We ran hybrid DFT (HSE06) on Tl<sub>2</sub>SeCl<sub>4</sub>Br<sub>2</sub> in #139 (+3% biaxial strain in the (001) plane) and found that its calculated smallest direct gap is 3.222 eV, its energy relative to the unstrained cell is 2.734 meV/atom and its mean in-plane stress, positive in tension is 0.510 GPa.
We ran hybrid DFT (HSE06) on Pb<sub>2</sub>HfCaO<sub>6</sub> in #216 and found that its density is 8.522 g/cm³, its mean distance to the nearest neighbour is 2.221 Å, its lattice constant a is 8.282 Å and its mean distance from the Hf site to its 6 nearest neighbours is 2.036 Å.
When an atomically thin sheet of ordered Sn<sub>0.5</sub>Ge<sub>0.5</sub>Bi<sub>2</sub>Se<sub>4</sub> (+2% biaxial strain in its plane) is calculated with rev-vdW-DF2, the energy relative to the unstrained cell is 5.276 meV/atom and the mean in-plane stress, positive in tension is 2.030 N/m.
We ran DFT-PBEsol on Hf2ReCo3 in P63/mmc and found that its volume is 13.9 Å³/atom.
We ran MACE-MPA-0 (machine-learned potential) on ScZrCoZn in P4mm and found that its bulk modulus is 89 GPa.
We ran DFT (LDA) on ordered SnS<sub>0.5</sub>Se<sub>0.5</sub> in #123 and found that its volume is 24.4 Å³/atom.
We ran B1WC on ordered In<sub>0.375</sub>Ga<sub>0.5</sub>Al<sub>0.125</sub>N in #6 and found that its onset of strong absorption (10 per μm) is 3.281 eV, its reflectance at 589 nm is 19.47 %, its refractive index at 589 nm is 2.574, its extinction coefficient at 589 nm is 0.113, its refractive index at 193 nm is 2.544 and its extinction coefficient at 193 nm is 1.054.
When GaIn<sub>2</sub>La<sub>6</sub>Ge in #22 is calculated with hybrid DFT (HSE06), the volume is 30.3 Å³/atom.
We ran hybrid DFT (HSE06) on cesium lead iodide (CsPbI<sub>3</sub>) in #63 (+0.8% biaxial strain in the (001) plane) and found that its onset of strong absorption (10 per μm) is 3.334 eV, its reflectance at 589 nm is 15.43 %, its refractive index at 589 nm is 2.294, its extinction coefficient at 589 nm is 0.000, its refractive index at 193 nm is 1.449 and its extinction coefficient at 193 nm is 0.523. As measured, unstrained CsPbI3 (phase not stated) has a refractive index of 2.46 (at 435 nm).
When C<sub>4</sub>H<sub>3</sub>OsO<sub>4</sub>P in #9 (on the lattice of C4H3FeO4P) is calculated with rVV10, the calculated band gap is 2.72 eV.
When ordered Cd<sub>0.25</sub>Hg<sub>0.75</sub>Te in #121 (-2% biaxial strain in the (100) plane) is calculated with HISS+SOC, the volume is 33.8 Å³/atom.
We ran PET-OMAD-S (machine-learned potential) on NbSc<sub>2</sub>B<sub>6</sub> in #191 and found that its formation energy is -0.95 eV/atom.
We ran r2SCAN-L on ordered In<sub>0.2</sub>Al<sub>0.8</sub>P<sub>0.8</sub>Sb<sub>0.2</sub> in #160 (+2% biaxial strain in the (0001) plane) and found that its electron effective mass is 0.39 m_e.
When ZrNbN<sub>2</sub> in #12 is calculated with PET-OMat-S (machine-learned potential), the bulk modulus is 257 GPa.
We ran DFT (LDA) on Mn<sub>2</sub>SSe<sub>2</sub> in #166 (remark: doubtful: it includes the strain energy of another functional's geometry) and found that its formation energy is -0.38 eV/atom.
When FeMn<sub>2</sub>Si in #139 is calculated with DFT (LDA), the formation energy is -0.36 eV/atom.
We ran mTASK on anorpiment (arsenic trisulfide) (at 2 GPa) and found that its electron effective mass is 0.73 m_e.
When IrRhBaSi<sub>2</sub> in #119 is calculated with hybrid DFT (HSE06), the calculated band gap is 0.00 eV.
When Co<sub>6</sub>RhAg<sub>3</sub> in #156 (on the lattice of Ir3RhCo6) is calculated with hybrid DFT (HSE06), the calculated band gap is 0.00 eV.
We ran hybrid DFT (HSE06) on Mo<sub>5</sub>WTa<sub>6</sub> in #71 and found that its volume is 16.5 Å³/atom.
We ran DFT (r2SCAN) on ordered Hf<sub>0.5</sub>Ti<sub>0.5</sub>Au in #12 (+3.6% uniaxial strain along [100], other dimensions held) and found that its mean distance to the nearest neighbour is 2.864 Å, its shortest distance from Hf to its first shell of neighbours is 2.881 Å and its longest distance from Hf to its first shell of neighbours is 3.841 Å.
When Ga<sub>3</sub>Co<sub>4</sub>Ni in #123 is calculated with DFT-PBEsol (remark: doubtful), the magnetic moment is 0.27 μB/atom.
We ran hybrid DFT (HSE06) on Pd<sub>2</sub>NiFe<sub>9</sub>Mn<sub>3</sub> in #8 (on the lattice of Mn3Fe9Co2Ni) and found that its density of states within about 0.4 eV of the Fermi level is 0.402 states/eV per atom, its spin polarisation near the Fermi level is -52.49 % and its largest spin moment on one atom is 3.449 μB.
When Fe5Pt4Mn in P4/mmm is calculated with DFT (r2SCAN), the magnetic moment is 2.05 μB/atom.
We ran DFT (r2SCAN) on Pt<sub>3</sub>VSe<sub>6</sub>Te<sub>2</sub> in #156 (+2% uniaxial strain along [11-20]) and found that its spin polarisation near the Fermi level is 44.39 % and its largest spin moment on one atom is 1.830 μB.
We ran HSE06+D3 on tetradymite (Bi2Te2S) in R-3m (+6.75% shear strain between [1-100] and [0001]) and found that its calculated band gap is 0.68 eV. As measured, unstrained Bi2Te2S (R-3m) has a band gap of 0.22 eV (polycrystal, from the Seebeck coefficient against temperature).
When WV in #65 is calculated with MS-B86bl, the volume is 14.6 Å³/atom.
We ran PET-OMat-S (machine-learned potential) on Sc<sub>4</sub>As<sub>2</sub>SbSe in #10 and found that its bulk modulus is 77 GPa.
We ran hybrid DFT (HSE06) on ordered ZnS<sub>0.25</sub>Se<sub>0.25</sub>Te<sub>0.5</sub> in #121 and found that its onset of strong absorption (10 per μm) is 3.421 eV, its reflectance at 589 nm is 24.23 %, its refractive index at 589 nm is 2.936, its extinction coefficient at 589 nm is 0.093, its refractive index at 193 nm is 2.322 and its extinction coefficient at 193 nm is 2.530.
When Al<sub>4</sub>Pd<sub>5</sub>Y in #123 (-1.5% uniaxial strain along [100]) is calculated with DFT (r2SCAN) (remark: doubtful: the k-mesh, or the interpolation on it, may be too coarse), the energy relative to the unstrained cell is 1.433 meV/atom and the uniaxial stress, positive in tension is -1.989 GPa.
When AuRhO2 in R-3m (+1.8% shear strain between [1-100] and [0001]) is calculated with SCAN0, the median energy of the optical transitions is 6.053 eV.
When Pt<sub>3</sub>Ni in #123 is calculated with OFR2 (remark: not the ground state), the volume is 14.0 Å³/atom.